Simulation summary

Compound & Symmetry & Case & Method & Remark & Highest Γ-point phonon frequency [cm^-1] & experiment \\
\hline
MnP-type NiSi & Pnma & +3% biaxial strain in the (001) plane & GFN1-xTB (tight binding) & doubtful: it relaxed to a cell whose proportions differ from the given one's by over 8%; without LO-TO splitting & 274 & NiSi (Pnma): highest zone-centre phonon 398 cm⁻¹ (film, Raman scattering at room temperature) \\
strontium disilicide & R$\bar{3}$m & on the lattice of CaSi2 & DFT-PBEsol & without LO-TO splitting & 431 & - \\
BaPb$_{3}$ & Pm$\bar{3}$m & - & DFT (r2SCAN) & without LO-TO splitting & 111 & - \\
Zr2VN3 & P-3m1 & - & PET-OMat-S (machine-learned potential) & without LO-TO splitting & 516 & - \\